DFT results

Compound & Symmetry & System & Functional & Remark & Result & experiment \\
\hline
Pb2Sn2Se2STe & Cm, no. 8 & - & r²SCAN+rVV10 & - & energy of mixing from Pb2Sn2S3Te and Pb2Sn2Se3Te in the Cm structure 3.222 meV/atom & - \\
Ti3Mo2Si3C8 & P3m1 & - & PET-OMAD-S (machine-learned potential) & - & lowest optical phonon at the zone centre (negative if imaginary) 37.89 cm⁻¹ & - \\
Sr2AgAl & C2, no. 5 & - & rMS-RPBEl & - & volume 34.1 Å³/atom & - \\
Mg2Zn5O7 & R3m, no. 160 & - & DFT-r2SCAN & - & mean electron effective mass 0.25 m_e & - \\
Li2In2Se3Te & C2, no. 5 & - & PET-MAD-S 1.6 (machine-learned potential) & - & lowest optical phonon at the zone centre (negative if imaginary) 58.14 cm⁻¹ & - \\
WVN & P3m1, no. 156 & - & PBEsol+DMFT & - & calculated band gap 0.00 eV & - \\
vacancy-ordered double perovskite Cs2HfBr6 & Fm-3m & started as I4/m & r²SCANh & - & calculated band gap 4.36 eV & - \\
VPtGa & P63/mmc & - & DFT-r2SCAN & not the ground state; doubtful & density 12.19 g/cm³; mean distance to the nearest neighbour 2.549 Å; lattice constant a 4.328 Å; lattice constant c 5.302 Å; mean distance from the V site to its 14 nearest neighbours 2.803 Å & - \\
Ge9C & R3m, no. 160 & [0001] axis strained uniaxially by +1.6% & DFT-HSE06 & - & volume 21.0 Å³/atom & - \\
TiNb2Mo2N5 & P3m1, no. 156 & - & DFT-r2SCAN & - & phonon-limited resistivity at 300 K 71.3 μΩ cm & - \\
rhombohedral ZnIn2S4 & R3m & - & r²SCAN+D4 & - & volume 22.8 Å³/atom & volume = 22.65 Å³/atom (diffraction) \\
Zn2GaAl & C2/m, no. 12 & under 4 GPa pressure & mBEEF & - & calculated band gap 0.00 eV & - \\
SrCuGe & P63/mmc, no. 194 & +1.6% isotropic strain within the (11-20) plane & DFT-HSE06 & - & density of states within about 0.2 eV of the Fermi level 0.409 states/eV per atom; energy relative to the unstrained cell 2.581 meV/atom; mean in-plane stress, positive in tension 1.157 GPa & - \\
InAl3N2As2 & P3m1, no. 156 & - & MACE-MPA-0 (machine-learned potential) & - & elastic constant C44 38.11 GPa; Poisson's ratio (Hill average) 0.339; Vickers hardness (empirical estimate) 5.008 GPa; longitudinal speed of sound in a polycrystal 5.590 km/s; transverse speed of sound in a polycrystal 2.757 km/s; elastic Debye temperature 353.1 K & - \\
La2Sc & Cmcm, no. 63 & - & DFT-PBEsol & - & density of states within about 0.4 eV of the Fermi level 1.700 states/eV per atom; Drude plasma energy (mean over directions) 3.404 eV; resistivity times mean free path, ρλ (mean over directions) 11.97 10⁻¹⁶ Ω m² & - \\
Be2Si2PSb3 & C2, no. 5 & lattice parameters set to Be2Si2PAs3 values & HSE12s & - & calculated smallest direct gap 0.748 eV & - \\
SnO & Pmn21 & -2% biaxial strain in the (001) plane & r²SCAN+rVV10 & - & energy relative to the unstrained cell 2.655 meV/atom; mean in-plane stress, positive in tension -1.130 GPa & - \\
HgInAsSe & Cm & - & HSEsol & - & calculated band gap 0.22 eV & - \\
WPt2Cu & P4/mmm, no. 123 & - & SG4 & - & density of states within about 0.2 eV of the Fermi level 0.457 states/eV per atom; mean Fermi velocity 5.516 10⁵ m/s & - \\
Rb2WOCl5 & I4mm, no. 107 & - & DFT-r2SCAN & - & lattice constant a 6.981 Å; lattice constant c 9.995 Å; density 3.736 g/cm³; mean distance to the nearest neighbour 2.501 Å; shortest distance from O to its first shell of neighbours 1.705 Å; longest distance from O to its first shell of neighbours 1.705 Å & - \\
Na2InScS4 & P-3m1, no. 164 & - & DFT-PBEsol & - & formation energy -1.34 eV/atom & - \\
Pd3Zn & Pm-3m & - & DFT-r2SCAN & - & volume 14.5 Å³/atom & - \\
La2O3 & Pbcn, no. 60 & - & DFT-PBEsol & - & formation energy -3.41 eV/atom & La2O3 (P-3m1): formation enthalpy = -1790 kJ/mol, or -3.71 eV/atom (298 K) \\
xenotime-type GdAsO4 & - & - & PBE0 & - & lowest optical phonon at the zone centre (negative if imaginary) 100.4 cm⁻¹ & - \\
SnSTe & C2/m, no. 12 & - & r²SCAN+rVV10 & without LO-TO splitting & highest zone-center phonon frequency 286 cm-1 & - \\
HfNb3C4 & Pm-3m & - & SevenNet-0 (machine-learned potential) & - & bulk modulus 291 GPa & - \\
MgSnN2 & I-42d, no. 122 & - & TASK & - & mean electron effective mass 0.21 m_e & - \\
Nb3CuAu2Zn6 & Cmmm, no. 65 & [010] axis strained uniaxially by -2.4% & DFT-PBEsol & without LO-TO splitting & highest zone-center phonon frequency 239 cm-1 & - \\
KNa2Sc3Se6 & Cm, no. 8 & - & MACE-MPA-0+D3(BJ) (machine-learned potential) & - & formation energy -1.63 eV/atom & - \\
TaIn3 & I4/mmm & - & DFT-HSE06 & - & bulk modulus 108 GPa & - \\
In4BPAs4 & Imm2 & - & DFT-HSE06 & - & volume 24.5 Å³/atom & - \\
HfZr3Se6Te2 & P3m1 & +1.5% biaxial strain in the (0001) plane, other dimensions held & rVV10 & - & density of states within about 0.4 eV of the Fermi level 0.252 states/eV per atom; energy relative to the unstrained cell 4.455 meV/atom; mean in-plane stress, positive in tension 1.661 GPa & - \\